formula & space group & system & functional & result & measured \\
\hline
Ru₂Cu₇Al₃ & I4̄m2 & +3% biaxial strain in the (001) plane, other dimensions held & r²SCAN & avg. NN distance rNN 2.608 Å; distance from copper to the closest atom in its first coordination shell 2.575 Å; longest Cu–neighbour distance in the first coordination sphere 2.723 Å & - \\
Mg₅SnSe₄Te₂ & Pmm2 & - & PBEsol & average DOS within approximately ±0.4 eV of the Fermi level 0.226 states/eV per atom & - \\
Be2Zn3Te5 & R3m & - & HSE06 & computed minimum direct energy gap 2.801 eV & Be2Zn3Te5 (alloy, F-43m): smallest direct gap 2.97 eV (film, doped, 295 K, optical absorption edge) \\
FeRuIr₄ & P2/m & - & PET-OMat-S (machine-learned potential) & K0 238 GPa & - \\